Computed values

[DFT (LDA)] RbZnH3 (No. 221): DOS within ~0.4 eV of EF = 0.068 states/eV per atom
[DFT-PBEsol] AlAs: calculated lowest direct band-gap energy E_dir = 1.669 eV; vs measured: smallest direct gap 3.14 eV (zincblende, 300 K, transmission)
[HSE06@PBE] ZnTe(10-10) (No. 181), 9.9 Å film: calculated bandgap = 1.6 eV; vs measured: bulk ZnTe (F-43m): band gap 2.26 eV (bulk)
[DFT-PBEsol] Ta2O5 (Pbam), neutral Ta interstitial, 28-atom cell: greatest distance moved by any host atom = 0.604 Å
[DFT (LDA)] Cs4Sb3AsP2 (Cm) (remark: doubtful: it includes the strain energy of another functional's geometry): alloy formation enthalpy from the Cm parent compounds Cs4Sb3P3 and Cs4Sb3As3 = 19.71 meV atom⁻¹
[DFT-PBEsol] YF3 (No. 221) (remark: doubtful): reciprocal of the direction-averaged inverse hole effective mass = 4.385 m_0
[DFT-r2SCAN] NiNbO4(001) (No. 13), 9.9 Å film: ionisation energy = 7.6 eV
[HSE06@PBE] Na2S(110) (No. 225), 6.8 Å film: ionisation energy = 5.3 eV
[DFT (LDA)] LiOH (No. 129), two-dimensional structure, 5 layers: EA = 1.2 eV
[DFT (LDA)] NbSe2 (No. 166), two-dimensional structure, 1 layer: ΔEf = -0.8 eV per atom
[DFT (LDA)] InGa3Se3S (P3m1), Cl substituting for Se (site 3 of 3), 8.33% Cl (remark: doubtful): total magnetic moment per cell = 0.435 Bohr magnetons, maximum atom-resolved spin moment = 0.063 Bohr magnetons
[DFT (LDA)] 2H-TaS2 (No. 194), two-dimensional structure, 5 layers: DOS within ~0.2 eV of EF = 0.758 states/eV per atom
[rev-vdW-DF2] VFeBr6 (No. 146) (remark: not the ground state): average volume per atom = 26 Å3/atom
[SevenNet-l3i5 (machine-learned potential)] 9R Li (R-3m), Cd substituting for Li (site 1 of 2), 1 in 48: energy of substitution = -0.8 eV
[SCC-DFTB (tight binding)] 4H-Ag (P63/mmc): DOS within ~0.2 eV of EF = 0.347 states/eV per atom, mean magnitude of the group velocity on the Fermi surface = 11.40 10⁵ m/s
[DFT-PBE] Ca2PbF6 (No. 164): second-order elastic constant C13 = 56.51 GPa, second-order elastic constant C33 = 109.4 GPa, second-order elastic constant C44 = 38.15 GPa
[DFT-r2SCAN] Al4P2AsSb(11-20) (No. 160), 4.1 Å film: EA = 3.6 eV
[DFT-HSE06] Zn5S3Se2 (R3m): calculated bandgap = 2.9 eV
[RPBE] 6R-CaSi2(11-20), 5.8 Å film: calculated bandgap = 0.0 eV; vs measured: bulk CaSi2 (6-layer polytype, R-3m): band gap 0 eV (metallic, no gap)
[PW91] CoRuAl2 (P4/mmm), (110) surface, 6.2 Å film: DOS within ~0.2 eV of EF = 1.063 states/eV per atom
[DFT-PBE] Hf2Ta3C5 (Immm), neutral Hf vacancy, 30-atom cell, from the pure elements (remark: doubtful: it includes the strain energy of another functional's geometry): E_f = 6.4 eV
[DFT (LDA)] L12 PtNi3(111) (No. 221), 4.2 Å film: magnetization M = 0.6 Bohr magnetons per atom
[DFT-PBE] Mg3CdO4 (No. 221): ΔEf = -2.1 eV per atom
[HSE06@PBE] 6R-PbI2 (No. 166), two-dimensional structure, 1 layer: ionisation energy = 6.8 eV